First-principles data

When KTl₂BF₆ [Fm3̄m] is calculated with a learned potential, which relaxed it where DFT didn't, the volume after relaxation with a machine-learning potential only is 14.33 Å³/atom, the MLIP formation energy of the MLIP-relaxed structure is -2.279 eV/atom and the MLIP E_hull (MLIP-relaxed structure) is 371 meV/atom.
When Co₃Be₂P [P2₁2₁2₁] is calculated with r²SCAN, the magnetization M is 0.4 Bohr magnetons per atom.
When Na₂CdHfF₈ [I4̄] is calculated with r²SCAN, the magnetization M is 0.0 Bohr magnetons per atom.
When LaBO3 [Pnma] is calculated with GGA-PBE, the atomic volume is 13 Å³/atom. Experimentally, it has a volume of 12.39 Å³/atom (296 K, diffraction).
When In₂GeTe₄ [R3̄m] is calculated with r2SCAN+rVV10, the theoretical E_gap is 0.0 eV.
We ran DD-RSH-CAM with spin-orbit coupling on ordered CsI₀.₈Br₀.₂ [R3̄m] and found that its theoretical E_gap is 6.2 eV.
We ran r2SCAN+rVV10 on HfWI₇ [Cm] and found that its theoretical E_gap is 1.3 eV.
We ran r²SCAN on ScMnBi₂ [P3̄m1] and found that its magnetization M is 1.0 Bohr magnetons per atom.
When ordered KI₀.₈Br₀.₂ [C2/m] is calculated with r2SCAN+rVV10, the ΔE_f is -1.7 eV/atom.
When MnHfO3 [R-3] is calculated with r²SCAN, the maximum local magnetic moment is 4.17 μB, the net magnetization is 0.00 T and the energy of the lowest non-ferromagnetic order relative to the ferromagnetic state is -18 meV per magnetic atom.
When Zr₃B₄Cl₂ [P3̄m1] is calculated with GGA-PBE, the crystal density is 4.81 g/cc, the cohesive energy (E_coh) is 6.41 eV/atom and the density of states at the Fermi level is 0.15 per eV per atom.
We ran r²SCAN on Lu₂Ni₂Pb [Immm] and found that its crystal density is 11.63 g/cc, its E_hull (compound itself excluded from the hull) is 84 meV/atom, its cohesive energy (E_coh) is 4.59 eV/atom and its density of states at the Fermi level is 0.54 per eV per atom.
We ran r²SCAN on MnNi₆CuH [F4̄3m] and found that its atomic volume is 10 Å³/atom.
We ran r²SCAN on La₃SmAl₂ [Fmm2] (remark: 4f moments left out) and found that its magnetization M is 0.0 Bohr magnetons per atom.
When Mn₆PtGe [I422] is calculated with r²SCAN, the crystal density is 8.59 g/cc, the E_hull (compound itself excluded from the hull) is 39 meV/atom, the cohesive energy (E_coh) is 3.89 eV/atom and the density of states at the Fermi level is 0.65 per eV per atom.
When CoWO4·H2O [C2/m] is calculated with r2SCAN+U, the atomic volume is 11 Å³/atom.
When ordered Cs₀.₅Li₀.₅MnP [P4/nmm] is calculated with r2SCAN+rVV10, the ΔE_f is -0.7 eV/atom.
When TlRhTe2 [R-3m] (no spin) is calculated with r²SCAN, the atomic volume is 27 Å³/atom.
When TlRaAlF₆ [P4/nmm] is calculated with HSE, the theoretical E_gap is 6.4 eV.
When MgBe₄S₅ [I4̄] is calculated with r²SCAN, the shear modulus is 52 GPa and the Young's modulus E is 130 GPa.
We ran G₀W₀@r2SCAN (with r2SCAN's spin-orbit coupling added) on NaBi(SO₄)₂ [C2/m] and found that its theoretical G0W0+SOC direct band gap is 5.82 eV and its theoretical E_g,dir − E_g (G0W0+SOC) is 0.22 eV.
We ran r²SCAN on cubic perovskite cesium lead trifluoride and found that its optical dielectric constant calculated with r2SCAN is 2.84.
When Sr₃Bi₂Te₃ [Pmm2] is calculated with r²SCAN, the magnetization M is 0.0 Bohr magnetons per atom.
When LaCoSb2 [P4/nmm] is calculated with GGA-PBE, the ΔE_f is -0.7 eV/atom.